First-principles data

compound	space group	system	theory	result	measured
MgCr4S6 (magnesium chromium sulfide)	No. 148	-	DFT (PBEsol)	formation enthalpy -0.75 eV per atom	-
HfO2	P42/nmc	-2% biaxial strain in the (110) plane	MACE-MPA-0 (machine-learned potential)	atomic volume 10.9 Å³/atom	unstrained HfO2 (P21/c): volume 11.53 Å³/atom (diffraction)